Within r2SCAN+D3(BJ), C<sub>8</sub>H<sub>4</sub>N<sub>2</sub> (P2<sub>1</sub>/c, #14) is found to have a formation energy per atom of 0.11 eV per atom. Pb<sub>3</sub>HgSe<sub>2</sub>Te<sub>2</sub> (Amm2, #38) was studied in DFT (PBEsol), where its formation energy per atom equals -0.33 eV per atom. Within DFT (r2SCAN), the Nb-Cr-Mn compound Nb<sub>5</sub>CrMn<sub>6</sub> (Immm, #71) is found to have a density ρ of 8.569 g/cm^3, a mean nearest-neighbour distance of 2.567 Å, a length of lattice vector a of 4.252 Å, a cell length b of 6.031 Å, a unit cell dimension c of 12.79 Å and a mean Nb-site bond distance (CN = 8) of 2.615 Å. the titanium vanadium germanide TiV<sub>2</sub>Ge<sub>2</sub> (P4/mbm, #127) was studied in TM, where its mean density of states in a window of roughly ±0.2 eV centred on E<sub>F</sub> equals 0.432 states/eV per atom. cubic CaRuO<sub>3</sub> was studied in optB88-vdW, where its total magnetic moment per atom equals 0.28 μB per atom. Within PET-MAD-S 1.6+D3(BJ) (machine-learned potential), Ga<sub>7</sub>AlTe<sub>2</sub>Se<sub>6</sub> (P3m1, #156) (+1% uniaxial strain along [1-100]) is found to have an atomic volume of 25.9 Å³/atom. Within MACE-MPA-0 (machine-learned potential), Ba2Sc2O5 (C2/m) is found to have a K<sub>0</sub> of 75 GPa. TmBi<sub>2</sub>O<sub>4</sub>Cl (P4/mmm, #123) was studied in DFT (PBEsol), where its length of lattice vector a equals 3.824 Å, its unit cell dimension c equals 8.841 Å, its density ρ equals 8.816 g/cm^3 and its mean nearest-neighbour distance equals 2.374 Å. In the lab, it shows a = 3.833, c = 8.868 Å (diffraction). As<sub>4</sub>TeO<sub>7</sub> (P-1, #2) was studied in DFT (LDA), where its computed band gap E<sub>g</sub> equals 1.44 eV. Al3Se2S (P3m1) was studied in HSE06+D3(BJ), where its electron band mass equals 0.46 mₑ. Within DFT (r2SCAN), Fe3Si (Fm-3m) (-2.4% uniaxial strain along [001]) is found to have a total magnetic moment per atom of 1.69 μB per atom. As measured, unstrained Fe3Si (D0_3 (AlFe3 type), Fm-3m) has a saturation moment per atom of 1.21 μB (6.5 K). the beryllium copper hafnium telluride BeCu<sub>2</sub>HfTe<sub>4</sub> (I-4, #82) was studied in DFT (PBEsol), where its formation energy per atom equals -0.22 eV per atom. the Pt-Co-Ni compound PtCo<sub>4</sub>Ni<sub>3</sub> (Pmm2, #25) was studied in DFT (r2SCAN), where its total magnetic moment per atom equals 1.25 μB per atom. Within DFT (PBEsol), the hafnium cobalt silicide Hf<sub>2</sub>CoSi<sub>2</sub> (C2/m, #12) is found to have a mean density of states in a window of roughly ±0.2 eV centred on E<sub>F</sub> of 0.626 states/eV per atom. the Li-Cu compound Li<sub>8</sub>Cu (C2/m, #12) was studied in PET-OMat-S (machine-learned potential), where its Hill shear modulus equals 6.00 GPa, its Young's modulus (Voigt–Reuss–Hill average) equals 16.01 GPa, its Voigt-Reuss-Hill Poisson ratio ν<sub>VRH</sub> equals 0.333, its longitudinal sound velocity v<sub>l</sub> (polycrystalline) equals 4.428 km s⁻¹, its polycrystalline transverse sound velocity equals 2.213 km s⁻¹ and its elastic Debye temperature θ<sub>D</sub> equals 282.5 K. the strontium lanthanum iron oxide Sr<sub>2</sub>LaFe<sub>3</sub>O<sub>9</sub> (P-3m1, #164) was studied in CHGNet 0.3.0 (machine-learned potential), where its atomic volume equals 12.1 Å³/atom. Within PET-OMat-S (machine-learned potential), the tantalum cobalt boride TaCo<sub>3</sub>B<sub>2</sub> (P6/mmm, #191) is found to have an atomic volume of 9.9 Å³/atom. Within MACE-MPA-0 (machine-learned potential), Sc<sub>2</sub>Ge<sub>2</sub>S<sub>7</sub> (C2/m, #12) is found to have a K<sub>0</sub> of 55 GPa. Y<sub>2</sub>BiSbO<sub>6</sub> (R3, #146) was studied in LMBJ, where its computed lowest direct bandgap equals 4.577 eV. B8 AlAs (+2% biaxial strain in the (0001) plane, other dimensions held) was studied in DFT (LDA), where its computed band gap E<sub>g</sub> equals 0.00 eV. When unstrained AlAs (F-43m) is measured, the band gap is 2.17 eV (300 K, indirect). Bi<sub>2</sub>SbGaS<sub>6</sub> (R3m, #160) (at 6 GPa) was studied in r2SCAN+D3(BJ), where its length of lattice vector a equals 3.774 Å, its unit cell dimension c equals 51.56 Å, its density ρ equals 6.282 g/cm^3, its mean nearest-neighbour distance equals 2.618 Å, its shortest Ga–neighbor distance in the first coordination shell equals 2.400 Å and its longest Ga bond length in the first coordination shell equals 2.664 Å. the titanium palladium germanide TiPdGe (Pnma, #62) (-0.5% uniaxial strain along [001]) was studied in DFT (r2SCAN), where its longest Ti bond length in the first coordination shell equals 3.390 Å and its average transverse strain equals 0.162 %. the vanadium phosphide VP (I4<sub>1</sub>md, #109) was studied in DFT (PBEsol), where its stiffness matrix element C44 equals 128.4 GPa, its Voigt-Reuss-Hill Poisson ratio ν<sub>VRH</sub> equals 0.241, its longitudinal sound velocity v<sub>l</sub> (polycrystalline) equals 8.217 km s⁻¹, its polycrystalline transverse sound velocity equals 4.799 km s⁻¹ and its elastic Debye temperature θ<sub>D</sub> equals 676.3 K. Within DFT (r2SCAN), the Ti-Ta-Cu compound Ti<sub>3</sub>TaCu<sub>3</sub> (R3m, #160) is found to have an atomic volume of 15.3 Å³/atom.